Simulation summary

Rb3FeH6 (Fm-3m, no. 225) by N12 → polycrystalline Poisson's ratio ν (Hill average) 0.318, longitudinal wave speed cL in a polycrystal 3.241 km/s, vt (polycrystal) 1.673 km/s, Debye temperature derived from elastic moduli 222.6 K
Mo6RhPd (Pm-3, no. 200) by r²SCAN → polycrystalline Poisson's ratio ν (Hill average) 0.357, longitudinal wave speed cL in a polycrystal 5.991 km/s, vt (polycrystal) 2.823 km/s, Debye temperature derived from elastic moduli 381.1 K
Cd3BiCl3 (Pm, no. 6) by PBEsol → polycrystalline Poisson's ratio ν (Hill average) 0.334, longitudinal wave speed cL in a polycrystal 2.130 km/s, vt (polycrystal) 1.063 km/s, Debye temperature derived from elastic moduli 112.9 K
NaLi3Ta4O12 (Im-3, no. 204) by PBEsol → polycrystalline Poisson's ratio ν (Hill average) 0.192, longitudinal wave speed cL in a polycrystal 6.293 km/s, vt (polycrystal) 3.886 km/s, Debye temperature derived from elastic moduli 577.3 K
CsCrSe2 (R-3m, no. 166) by PBEsol → polycrystalline Poisson's ratio ν (Hill average) 0.255, longitudinal wave speed cL in a polycrystal 3.911 km/s, vt (polycrystal) 2.242 km/s, Debye temperature derived from elastic moduli 252.8 K
HfZn7 (Fm-3m, no. 225) by PBEsol → polycrystalline Poisson's ratio ν (Hill average) 0.362, longitudinal wave speed cL in a polycrystal 3.922 km/s, vt (polycrystal) 1.825 km/s, Debye temperature derived from elastic moduli 245.9 K
cubic monocalcium silicate perovskite (Pm-3m, no. 221) by PBEsol → polycrystalline Poisson's ratio ν (Hill average) 0.215, longitudinal wave speed cL in a polycrystal 10.29 km/s, vt (polycrystal) 6.199 km/s, Debye temperature derived from elastic moduli 977.3 K [observed: CaSiO3 (wollastonite, P-1): longitudinal speed of sound 7.48 km/s, transverse speed of sound 4.26 km/s, Debye temperature 594 K (from elastic constants)]
Ba2WInO6 (Fm-3m, no. 225) by r²SCAN → polycrystalline Poisson's ratio ν (Hill average) 0.302, longitudinal wave speed cL in a polycrystal 5.770 km/s, vt (polycrystal) 3.075 km/s, Debye temperature derived from elastic moduli 422.7 K
VFeIr2 (Pmmm, no. 47) by r²SCAN (remark: doubtful) → polycrystalline Poisson's ratio ν (Hill average) 0.301, longitudinal wave speed cL in a polycrystal 5.274 km/s, vt (polycrystal) 2.812 km/s, Debye temperature derived from elastic moduli 392.4 K
A15 Mo3Si (Pm-3n) by PBEsol → polycrystalline Poisson's ratio ν (Hill average) 0.278, longitudinal wave speed cL in a polycrystal 7.055 km/s, vt (polycrystal) 3.910 km/s, Debye temperature derived from elastic moduli 533.5 K [observed: Debye temperature 560 K (polycrystal, calorimetric, low-temperature specific heat)]
L12-ordered Cu3Ag by optB86b-vdW → polycrystalline Poisson's ratio ν (Hill average) 0.348, longitudinal wave speed cL in a polycrystal 4.552 km/s, vt (polycrystal) 2.195 km/s, Debye temperature derived from elastic moduli 311.6 K
A15 V3Au by HSE06 → polycrystalline Poisson's ratio ν (Hill average) 0.283, longitudinal wave speed cL in a polycrystal 5.881 km/s, vt (polycrystal) 3.236 km/s, Debye temperature derived from elastic moduli 445.2 K
Cu7Pb (Fm-3m) by vdW-DF2 → polycrystalline Poisson's ratio ν (Hill average) 0.380, longitudinal wave speed cL in a polycrystal 3.720 km/s, vt (polycrystal) 1.637 km/s, Debye temperature derived from elastic moduli 222.5 K
K2ZrTaS6 (Fm-3m, no. 225) by N12 → polycrystalline Poisson's ratio ν (Hill average) 0.285, longitudinal wave speed cL in a polycrystal 5.798 km/s, vt (polycrystal) 3.178 km/s, Debye temperature derived from elastic moduli 369.6 K
NbPd7 (Fm-3m, no. 225), at 3 GPa by optPBE-vdW → polycrystalline Poisson's ratio ν (Hill average) 0.332, longitudinal wave speed cL in a polycrystal 5.074 km/s, vt (polycrystal) 2.544 km/s, Debye temperature derived from elastic moduli 341.7 K
Rb2NbI6 (Fm-3m, no. 225) by PBEsol → polycrystalline Poisson's ratio ν (Hill average) 0.299, longitudinal wave speed cL in a polycrystal 2.110 km/s, vt (polycrystal) 1.130 km/s, Debye temperature derived from elastic moduli 110.4 K
TaMo2 (Fd-3m, no. 227), using the TaCr2 cell parameters by PBEsol → polycrystalline Poisson's ratio ν (Hill average) 0.441, longitudinal wave speed cL in a polycrystal 6.344 km/s, vt (polycrystal) 2.062 km/s, Debye temperature derived from elastic moduli 293.9 K
PtCoAl (P63/mmc) by PBEsol → polycrystalline Poisson's ratio ν (Hill average) 0.326, longitudinal wave speed cL in a polycrystal 5.081 km/s, vt (polycrystal) 2.582 km/s, Debye temperature derived from elastic moduli 368.1 K
Mg4La4CdHg3In4 (P-43m), on the lattice of Mg4La4Zn3CdIn4 by HSE06 → polycrystalline Poisson's ratio ν (Hill average) 0.378, longitudinal wave speed cL in a polycrystal 3.328 km/s, vt (polycrystal) 1.474 km/s, Debye temperature derived from elastic moduli 169.2 K
Mn2GeSe4 (I-42m, no. 121) by r²SCAN (remark: doubtful: it relaxed to a cell whose proportions differ from the given one's by over 8%) → polycrystalline Poisson's ratio ν (Hill average) 0.313, longitudinal wave speed cL in a polycrystal 3.313 km/s, vt (polycrystal) 1.729 km/s, Debye temperature derived from elastic moduli 193.4 K
CaPbY4O8 (F-43m, no. 216) by HSE06 → polycrystalline Poisson's ratio ν (Hill average) 0.346, longitudinal wave speed cL in a polycrystal 5.712 km/s, vt (polycrystal) 2.774 km/s, Debye temperature derived from elastic moduli 366.3 K
InCoS2 (R-3m, no. 166), using the AuCoS2 cell parameters by LDA → polycrystalline Poisson's ratio ν (Hill average) 0.390
WRu2Zn (Fm-3m, no. 225) by HSEsol → polycrystalline Poisson's ratio ν (Hill average) 0.293, longitudinal wave speed cL in a polycrystal 6.064 km/s, vt (polycrystal) 3.282 km/s, Debye temperature derived from elastic moduli 456.5 K
gallium(III) antimonide (Pa-3, no. 205) by r²SCAN → polycrystalline Poisson's ratio ν (Hill average) 0.222, calculated Vickers hardness (empirical relation) 5.357 GPa, longitudinal wave speed cL in a polycrystal 4.069 km/s, vt (polycrystal) 2.432 km/s, Debye temperature derived from elastic moduli 268.8 K [observed: GaSb (F-43m): Poisson's ratio 0.248 (isotropic average of measured elastic constants), longitudinal speed of sound 4.26 km/s (298 K), transverse speed of sound 2.52 km/s; GaSb (sphalerite, F-43m): Knoop hardness 4.48 GPa (varies by 0.27 GPa with indenter orientation); GaSb (zincblende, F-43m): Debye temperature 266 K (300 K)]
HfZrCo4 (F-43m, no. 216) by PBEsol → polycrystalline Poisson's ratio ν (Hill average) 0.291, longitudinal wave speed cL in a polycrystal 5.723 km/s, vt (polycrystal) 3.106 km/s, Debye temperature derived from elastic moduli 438.5 K
Hf6SnSi (Pm-3, no. 200), using the Hf6WSi cell parameters by HSE06 → polycrystalline Poisson's ratio ν (Hill average) 0.324, longitudinal wave speed cL in a polycrystal 3.973 km/s, vt (polycrystal) 2.028 km/s, Debye temperature derived from elastic moduli 248.0 K
NbRh2 (Fd-3m), on the lattice of NbCo2 by r²SCAN → polycrystalline Poisson's ratio ν (Hill average) 0.343, longitudinal wave speed cL in a polycrystal 8.319 km/s, vt (polycrystal) 4.064 km/s, Debye temperature derived from elastic moduli 587.5 K
Ba2CdSeO6 (Fm-3m) by r²SCAN → polycrystalline Poisson's ratio ν (Hill average) 0.279, longitudinal wave speed cL in a polycrystal 5.690 km/s, vt (polycrystal) 3.152 km/s, Debye temperature derived from elastic moduli 436.8 K
V3NiN (Pm-3m, no. 221) by BEEF-vdW → polycrystalline Poisson's ratio ν (Hill average) 0.319, longitudinal wave speed cL in a polycrystal 7.359 km/s, vt (polycrystal) 3.791 km/s, Debye temperature derived from elastic moduli 556.6 K
HfMnRhGe (F-43m, no. 216) by PBEsol → polycrystalline Poisson's ratio ν (Hill average) 0.320, longitudinal wave speed cL in a polycrystal 5.225 km/s, vt (polycrystal) 2.691 km/s, Debye temperature derived from elastic moduli 370.7 K
Sc4Po3Te (Pm-3m, no. 221) by PBEsol → polycrystalline Poisson's ratio ν (Hill average) 0.341, longitudinal wave speed cL in a polycrystal 3.544 km/s, vt (polycrystal) 1.740 km/s, Debye temperature derived from elastic moduli 195.8 K
copper(I) tetracyanoborate (P-43m, no. 215) by PBEsol → polycrystalline Poisson's ratio ν (Hill average) 0.451, longitudinal wave speed cL in a polycrystal 6.543 km/s, vt (polycrystal) 1.958 km/s, Debye temperature derived from elastic moduli 266.0 K